DFT results

tetragonal O$_{2}$SnZn (P4/nmm) by rev-vdW-DF2 → volume 17.1 Å³/atom
cubic AgF$_{6}$InRb$_{2}$ (Fm$\bar{3}$m) by PET-OMat-S (machine-learned potential) → volume 18.8 Å³/atom
trigonal ordered Hg$_{0.5}$Cd$_{0.5}$Se (P3m1), cell parameters taken from HgZnSe$_{2}$ by r2SCAN0 → calculated band gap 1.63 eV
hexagonal Cl$_{2}$IK$_{3}$ (P$\bar{6}$m2), under 4 GPa pressure by LDA → electron effective mass 0.41 m_e
BaLa3P3S (P-6m2) by PBE0 → calculated band gap 2.05 eV
1T-hafnium diselenide by rVV10 → elastic constant C33 43.44 GPa, elastic constant C44 11.22 GPa
GeBi4Te7 (P-3m1) by rev-vdW-DF2 → volume 33.3 Å³/atom
orthorhombic ordered GaP$_{0.25}$As$_{0.5}$Sb$_{0.25}$ (Amm2) by GFN1-xTB (tight binding) → volume 24.8 Å³/atom
AuAg2PdIn (R3m) by SevenNet-l3i5 (machine-learned potential) (remark: without LO-TO splitting) → highest zone-center phonon 183 cm-1
stishovite (silica) (P4$_{2}$/mnm) by GW (G0W0@PBE) → calculated smallest direct gap 7.501 eV [experiment: optical gap 8.75 eV (single crystal, 290 K, optical absorption threshold)]
K2NiF4-type O$_{4}$Sr$_{2}$Zr, +1.6% (001) biaxial strain by rigid-ion Morse (force field) → volume 16.2 Å³/atom
CuAl (P3m1) by PBE → volume 13.9 Å³/atom [experiment: CuAl (C2/m): volume 14.03 Å³/atom (diffraction)]